formula & symmetry & method & volume per atom [Å³/atom] & experimental value \\
\hline
LuKO$_2$ & R$\bar{3}$m & r²SCAN & 15.2 & - \\
K2W3Mo3S6 & P-6 & r²SCAN & 21.6 & - \\
CuCs$_2$F$_6$ & I4/mmm & r²SCAN & 19.8 & CuCs2F6 (Fm-3m): volume 19.41 Å³/atom (diffraction) \\
H$_3$OCl$_5$ & Cm & r2SCAN+D4 & 18.6 & - \\
MoNb$_2$K$_2$O$_9$ & Pm & r²SCAN & 13.1 & - \\
BiBaRb & P6$_3$/mmc & r2SCAN+rVV10 & 41.4 & - \\
PtLi$_5$O$_6$ & C2/m & r²SCAN & 8.6 & - \\
V2O3 & Ibca & r²SCAN & 10.3 & V2O3 (R-3c): volume 9.88 Å³/atom (diffraction) \\
PbTh & P6$_3$22 & r²SCAN & 31.8 & PbTh (I41/amd): volume 29.15 Å³/atom (diffraction) \\
Hf$_2$BiAgO$_6$ & R3 & r²SCAN & 13.5 & - \\
Co$_2$LiNaN$_2$ & P$\bar{4}$m2 & r²SCAN & 12.9 & - \\
PtNiCo$_2$ & P4/mmm & r²SCAN & 12.0 & - \\